First-principles data

We ran r²SCAN on orthorhombic BaLi3 (space group Pmmm) and found that its volume is 32.1 A^3/atom.
We ran r²SCAN on rhombohedral RuCo2Ni2 (space group R-3m) (ε_biax = +0.8% in the (0001) plane) and found that its density of states N(E) averaged over approximately E_F ± 0.2 eV is 1.073 states/eV per atom, its spin polarisation near the Fermi level is -36.40 %, its highest spin magnetic moment among all atomic sites is 1.962 μ_B, its energy difference ΔE with respect to the unstrained lattice is 2.331 meV/atom and its mean in-plane stress σ_∥ (positive = tensile) is 3.912 GPa.
We ran GGA-PBEsol on tetragonal W2TaMo3 (space group P4mm) (lattice parameters set to Ti2TaMo3 values) and found that its ρ × λ parallel to the c axis is 8.210 10⁻¹⁶ Ω m².
When tetragonal ordered Hf1.5Ti0.5Pd (space group P4mm) is calculated with GGA-PBEsol, the lowest optical phonon frequency at Γ (imaginary shown as negative) is 66.22 cm⁻¹, the phonon-limited basal-plane resistivity at 300 K is 17.27 μΩ-cm, the phonon resistivity ρ_ph parallel to c at T = 300 K is 25.88 μΩ-cm, the electron-phonon coupling parameter is 0.344 and the electron mean free path at 300 K is 7.806 nm.
When 3R-tungsten disulfide (space group R3m) (+0.5% [11-20] uniaxial strain) is calculated with r2SCAN+D3(BJ), the volume is 18.0 A^3/atom. In experiments on unstrained WS2 (R3m), the volume is 17.74 Å³/atom (diffraction).
When V2CSn MAX phase is calculated with MS1, the density of states N(E) averaged over approximately E_F ± 0.2 eV is 0.709 states/eV per atom.
We ran GGA-PBEsol on Cs2LiSb (space group F-43m) and found that its lowest optical phonon frequency at Γ (imaginary shown as negative) is 66.21 cm⁻¹ and its birefringence (n_e − n_o) is 0.000.
When monoclinic MgHgZn2Te2Se2 (space group C2) is calculated with GGA-PBEsol, the hole effective mass (harmonic mean over directions) is 0.208 m_0, the Hill-averaged shear modulus G_H is 18.43 GPa, the Young's modulus (Voigt–Reuss–Hill average) is 49.16 GPa, the maximum phonon frequency at Γ (simulation cell) is 295.0 cm⁻¹, the mixing energy relative to MgHgZn2Se4 and MgHgZn2Te4 in the I-42m structure is 7.921 meV/atom and the Poisson's ratio (Hill) is 0.334.
We ran vdW-DF-cx on rhombohedral ScNaO2 (space group R-3m) and found that its volume is 14.2 A^3/atom.
We ran RPA@r2SCAN on rhombohedral Zr2InN (space group R-3m) and found that its ΔE_f is -1.13 eV/atom.
When tetragonal MgAuCu2 (space group I4/mmm) is calculated with r²SCAN, the ΔE_f is -0.21 eV/atom.
When tetragonal Ge5C (space group I-4m2) is calculated with HSE, the theoretical band gap is 0.00 eV.
We ran HISS on FrPdS2 (space group Cmcm) and found that its volume is 37.6 A^3/atom.
When monoclinic Ca2Ta2O7 (calcium pyrotantalate) (space group C2/m) is calculated with HSE06+BSE, the binding energy E_b of the lowest-energy direct exciton is 1.648 eV, the E_X (lowest bright state) is 4.867 eV and the index of refraction at 589 nm (excitons included) is 1.926.
When orthorhombic Sc2TiPt3 (space group Immm) is calculated with SevenNet-l3i5 (machine-learned potential), the B_0 is 156 GPa.
We ran GGA-PBEsol on rhombohedral Mg2SbN (space group R-3m) (remark: without LO-TO splitting) and found that its top zone-centre optical mode is 482 cm⁻¹.
When rhombohedral LaAuO2 (space group R-3m) is calculated with GGA-PBEsol, the volume is 18.9 A^3/atom.
When La2W4Pb3SiC2 (space group I4mm) is calculated with mBEEF, the volume is 19.2 A^3/atom.
When CsNiH (space group Cmcm) (on the lattice of FrNiH) is calculated with GGA-PBEsol, the lowest optical phonon frequency at Γ (imaginary shown as negative) is 40.78 cm⁻¹.
We ran r2SCAN+D3(BJ)-ATM+SOC on In2Ga3P3As2 (space group R3m) and found that its CBM effective mass is 0.07 m_0.
We ran SCAN+rVV10 on triclinic BiTe2 (space group P-1) and found that its density of states N(E) averaged over approximately E_F ± 0.2 eV is 0.347 states/eV per atom.
When Sc3AlN4 (space group I4/mmm) (at 2.5 GPa) is calculated with r²SCAN (remark: without LO-TO splitting), the top zone-centre optical mode is 621 cm⁻¹.
We ran DD-RSH-CAM on cubic Ba2CaSeO6 (space group Fm-3m) and found that its theoretical band gap is 5.99 eV.
We ran GGA-PBEsol on trigonal BaSrPd2Zn2 (space group P-3m1) and found that its volume is 24.2 A^3/atom.